First-principles data

Formula	Space group	Case	Theory	Remark	Result	experiment
reaction tmm* → CH2C(CH)CH2* + H* on Al-terminated θ-CuAl2(001)	-	tmm: trimethylenemethane	rev-vdW-DF2	not checked against measurements; the surface itself rearranges	reaction energy (each species adsorbed separately) 0.76 eV	-
reaction of Y(OH)₂(H₂O)–OY(OH)₂(H₂O) (model compound for Y₂O₃) with HF and the H₃O⁺ ion that cleaves the Y–O linkage in water	-	pathway with the new ligand coordinating to the metal first, 3 additional explicit waters, preformed etchant complex at 1 mol/L	ωB97M-V/C-PCM//B3LYP-D4	this method missed its lab check; in ωB97M-V/SMD it lies below a neighboring minimum, so is no barrier from that side; includes the metal's uptake of water; the metal may hold too few waters; forms with a further bridge, which can be much lower, were left out	Gibbs energy of the third transition state relative to the separated reactants (Y-O breaks, 25 °C) -184.3 kJ/mol	-
amorphous MoO₃ slab with a surface OH density of 4.1 per nm², modeling the native oxide on molybdenum	-	reaction O-H* + HfCl4 → O-HfCl3* + HCl at a full inhibitor layer of 3-hexyne (bound by hexyne + H* → C6H11*; 2.7 per nm²), less one molecule per cell,, 1.46 nm² surface unit cell, gas-phase pressure of 10 Pa	transition-state theory on rev-vdW-DF2//r2SCAN+rVV10	not checked against measurements; a surface atom is drawn up, over an unknown barrier; from a constrained structure, not a true saddle; one patch of a glass that a learned potential made; the products lie above the transition state; with estimated vibrations	log10 of the net rate per site in s⁻¹, ignoring competing reactions (150 °C) 2.5; log10 of the net rate per site in s⁻¹, ignoring competing reactions (250 °C) 2.5; log10 of the net rate per site in s⁻¹, ignoring competing reactions (350 °C) 2.5	-
dissociation of adsorbed Al(CH₃)ClI into adsorbed AlClI and CH₃ on the Al-terminated Al₃Ti(110) surface	-	-	rev-vdW-DF2	this method puts whole depositions too far uphill	reaction energy (each species adsorbed separately) 0.31 eV	-
Br⁻ + HfCl₂⁺ ion-pair channel of gas-phase HfCl₂Br under electron impact	-	-	CCSD(T)//ωB97X-D3(BJ)	not checked against measurements	thermochemical threshold energy at 0 K 8.76 eV	-
gaseous ZrCl(OEt)	-	name: chloro(ethoxo)zirconium	PBE0-D3(BJ)//ωB97X-D3(BJ)	not checked against measurements; a ground state's spin is unsure	adiabatic ionization energy 6.35 eV; vertical electron affinity 0.76 eV; adiabatic electron affinity 0.87 eV	-
gaseous Ir(acac)3	-	name: tris(acetylacetonato)iridium	binary-encounter-Bethe (BEB) theory on Hartree-Fock orbitals with an ωB97M-V threshold	not checked against measurements; Hartree-Fock's electronic state may differ from DFT's	total electron-impact ionization cross section at 50 eV 44.2 Å²; total electron-impact ionization cross section at 70 eV 47.9 Å²; total electron-impact ionization cross section at 100 eV 47.7 Å²; total electron-impact ionization cross section at 200 eV 39.1 Å²; total electron-impact ionization cross section at 500 eV 23.6 Å²; total electron-impact ionization cross section at 1000 eV 14.5 Å²	-
Nb₄O₅	P4₂/nmc	-	rev-vdW-DF2	open d shells are described poorly without a U	volume 12 Å³ per atom	volume 11.83 Å³/atom (diffraction)
the gas-phase ligand exchange ScCl3 + SiH2Cl2 → ScHCl2 + SiHCl3	-	-	r2SCAN-D4//ωB97X-D3(BJ)	not checked against measurements	reaction enthalpy at 298 K 132.8 kJ/mol	-
WAl₅	P6₃22	(101̄1)-oriented surface, outer planes as cut: Al/W/Al/Al at depths of 0.0/0.3/0.6/1.0 Å	rev-vdW-DF2	not checked against measurements	surface energy (at mid-range chemical potentials) 2.1 J/m²; surface energy (Al-poor limit) 2.1 J/m²; surface energy (Al-rich limit) 2.1 J/m²	-
N₂H₄ coadsorbed with acac on Ru(0001) (acac preadsorbed at 2.5 nm⁻²)	-	1.59 nm² cell, acac: acetylacetonate	RPBE//rev-vdW-DF2	the same calculation in rev-vdW-DF2 missed its lab check on clean surfaces; the clean surface's cell may differ in width	change in adsorption energy from the clean surface (positive if weaker) -0.16 eV	-
diamond cubic Si	Fd3̄m	Ni_Si, charge -2, spin 1, about C3v symmetry, nucleus: Si with 4 Si at 2.35 to 2.36 Å, 6.02 Å from the atom with the most spin, mean of 3 alike	PBEsol on HSE06 geometries	the isotropic part lacks core polarization	isotropic ²⁹Si hyperfine coupling a -3.21 MHz; axial ²⁹Si hyperfine coupling b (A∥ = a + 2b) -1.00 MHz	-
m-HfO₂	-	B_Hf, charge -1, atom: O with 1 B at 1.36 Å and 2 Hf at 2.15 to 2.23 Å, 1.4 Å from the defect	HSE06 ΔSCF on r2SCAN geometries	such values missed their lab check	core-level O 1s binding-energy shift (relative to the same site in the perfect crystal) 1.15 eV; core-level O 1s binding-energy shift (relative to the mean over O's sites in the perfect crystal) 0.89 eV	-
interstitial F at the coincidence interface of Si-terminated CoSi2(111) with Ta-terminated WC-type TaN(0001)	-	one solute atom per 0.86 nm², matched at 7:12 surface cells, rotated by 10.9°, TaN strained by -2.2% and -2.2%	DFT (PBEsol)	the same calculation in r2SCAN missed its lab check; an idealized interface, with no sites tried inside the TaN; the conductor would break within itself first	Rice-Wang change in the work of separation per solute atom (negative if embrittling) (solute on the TaN fracture surface) -3.20 eV	-
cleavage of the Si–Si bond in the Si cluster model Si(SiH₃)(OH)F-SiH₃ by aqueous HF₂⁻	-	with 3 extra explicit water molecules and 1 M etchant, via an associative route	DLPNO-CCSD(T)/CBS//B3LYP-D4 plus ωB97M-V/SMD solvation	this method missed its lab check	Gibbs energy of the reactant complex relative to the separated reactants (25 °C) 19.9 kJ/mol; Gibbs energy of the first transition state relative to the separated reactants (Si-F forms and H transfer, 25 °C) 34.4 kJ/mol; Gibbs energy of the first intermediate relative to the separated reactants (adduct, 25 °C) 12.5 kJ/mol; Gibbs energy of the second transition state relative to the separated reactants (Si-Si breaks, 25 °C) 61.9 kJ/mol; Gibbs energy of the second intermediate relative to the separated reactants (with the bond broken and a new group on the center, 25 °C) 50.2 kJ/mol; Gibbs energy of the third transition state relative to the separated reactants (2 H transfers, 25 °C) 57.1 kJ/mol	-
amorphous 2:1:1 indium-gallium-zinc oxide	-	Zn atom (bonded to 3 O; to 4 O without the defect; 1.79 Å from the defect) at an O vacancy (charge 0; the missing O was bonded to 3 In and 1 Zn; nearest metals Zn at 1.8 Å, In at 1.9 Å, In at 2.1 Å, In at 2.2 Å and In at 3.6 Å)	r2SCAN meta-GGA	not checked against measurements; a learned potential made the glass; includes a lasting rearrangement of the glass; with the core hole its sign may differ	initial-state Zn 1s binding-energy shift (relative to its element's mean in the defect-free film) 0.47 eV; initial-state Zn 1s binding-energy shift (relative to the same atom without the defect) 0.58 eV	-